formula & space group & case & lab value & method & volume [Å^3/atom] \\
\hline
TiSe & Pnma & - & volume 17.56 Å³/atom (diffraction) & SevenNet-0 (machine-learned potential) & 18 \\
BaRh$_{3}$Sn$_{2}$ & P6/mmm & under biaxial strain of -1% in the (11$\bar{2}$0) plane & - & PBEsol & 20 \\